First-principles data

compound & space group & case & functional & result & expt. \\
\hline
W5B21 & P63/m & - & HSE06+D3 & bulk modulus 317 GPa & - \\
chalcopyrite CuFeS2 & - & single point on the r2SCAN geometry & PBE0 & calculated least direct gap 2.39 eV & CuFeS2 (I-42d): smallest direct gap 0.76 eV (film, spectroscopic ellipsometry) \\